Simulation summary

Calculations on CsCl-type GaIr(211) surface (Pm-3m) with r²SCAN yield a γ_surf of 1.4 J m⁻². With GGA-PBEsol, we obtain for orthorhombic GaCuLa2Si (Cmcm) a total magnetic moment per atom of 0.0 μ_B/atom. With r2SCAN+rVV10, we obtain for orthorhombic Sn2BaIF5 (Pmma) a total magnetic moment per atom of 0.0 μ_B/atom. With r²SCAN, we obtain for tetragonal TaRhO4(100) surface (I41md) a γ_surf of 1.2 J m⁻². With PET-MAD corrected by r2SCAN, by classical dynamics, we obtain for KCu3S2 (C2/m) (element: Cu, temperature: 600, vacancies: 0) a log₁₀ σ_Cu (ionic, 600 K, perfect crystal, MD with DFT-corrected potential, value or upper limit) of -0.17 S/cm and an activation energy of copper self-diffusion in the defect-free crystal from molecular dynamics with a DFT-corrected interatomic potential of 0.12 eV. Calculations on hexagonal plumbous iodide (P63/mmc) with r2SCAN+rVV10 yield a total magnetic moment per atom of 0.0 μ_B/atom. With GGA-PBE, we obtain for orthorhombic Au5Ba4K(021) surface (Cmcm) a γ_surf of 0.3 J m⁻². With r²SCAN, we obtain for tetragonal Pd6YSr (P4/mmm) an atomic volume of 18 Å³/atom. Calculations on trigonal RhBa3As (P3m1) with r²SCAN yield a total magnetic moment per atom of 0.0 μ_B/atom. With r²SCAN, we obtain for cubic SnLa3N (Pm-3m) a total magnetic moment per atom of 0.0 μ_B/atom. With r²SCAN, we obtain for orthorhombic Ga2NiTb (Cmcm) a crystal density of 8.64 g cm⁻³, a decomposition energy (negative if stable) of 14 meV atom⁻¹ and a density of states at the Fermi level of 0.37 per eV per atom. With r²SCAN, we obtain for Hg3Te2 (P-3m1) an atomic volume of 37 Å³/atom. Calculations on O1-lithium titanium disulfide with GGA-PBE yield an atomic volume of 16 Å³/atom. When LiTiS2 (P-3m1) is measured, the volume is 16.03 Å³/atom (diffraction). With r²SCAN, we obtain for α-trilithium hexahydroaluminate an atomic volume of 9 Å³/atom. Experiment gives Li3AlH6 (R-3) a volume of 8.94 Å³/atom (diffraction). With r²SCAN, we obtain for CsAg3S2 (C2/m) a formation energy of -0.5 eV per atom. Calculations on the (001) surface of Ir3ZnB2 (I-4m2) with RPBE yield an energy of carbon adsorption with the revised Perdew–Burke–Ernzerhof (RPBE) functional of 3.87 eV, a ΔE_CH3* (RPBE) of 0.81 eV and a RPBE adsorption energy of C relative to that of CH3 of 3.06 eV. With our DFT code (PBE), we obtain for the Al Σ5(210) grain boundary co-doped with Cu and Mg a grain boundary energy per unit area of 0.121 J m⁻², a grain boundary segregation energy of -0.453 eV per solute and an expansion normal to the grain boundary of 1.22 Å. With PBE barriers and bonds in kinetic Monte Carlo, we obtain for Cu on Rh(100), at 300 K and 0.01 ML/s a log10 island density (cm^-2) of 12.94 and an uncoated seed fraction at a nominal thickness of 1 ML of 7.10 %. Calculations on TiN: the TiN(001) surface with 1 N and 4 O added, structure 9c9872 with our DFT code (PBEsol) yield a net change in energy since the start of -4.32 eV. Calculations on wurtzite beryllium selenide (P63mc) with HSE yield a theoretical band-gap energy of 4.1 eV. When BeSe (F-43m) is measured, the band gap is 4.0 eV. With VASP (PBE), we obtain for palladium homoepitaxy on the (100) surface at a growth temperature of 445 K and a growth rate of 0.01 ML/s an adatom diffusion barrier on a flat terrace of 0.737 eV, a log10 island density (cm^-2) of 12.08, an uncoated seed fraction at a nominal thickness of 1 ML of 24.5 % and an atoms embedded in the seed layer by exchange of 0.0 %. With the learned potential PET-MAD, at its own relaxed structure and not DFT's, we obtain for triclinic La2Ca4Se7 (P-1) a volume after relaxation with a machine-learning potential only of 29.26 Å³/atom, a formation energy E_f from a purely MLIP-based relaxation of -2.288 eV per atom and a ML-predicted energy above hull at the ML-relaxed geometry of 43 meV atom⁻¹. With r2SCAN+rVV10, we obtain for monoclinic GdBrCl2 (C2/m) a formation energy of -2.4 eV per atom. With RPBE, we obtain for orthorhombic MgLaSi(101) surface (Pnma) a dissociative adsorption barrier of gas-phase NH3 (RPBE) of 0.13 eV, an activation barrier E_a for NH3(ads) dissociation calculated with the RPBE functional of 0.76 eV, an E_TS for NH3 dissociation in RPBE of 0.13 eV, a non-dissociative NH3 adsorption energy with the RPBE functional of -0.62 eV and a RPBE energy of NH3 fragments coadsorbed on neighboring sites of -1.57 eV.